C8H12O2 (P21): theory against experiment

Volume: calculated: r2SCAN+rVV10 8 Å³/atom | experiment: 8.87 Å³/atom (298 K, diffraction)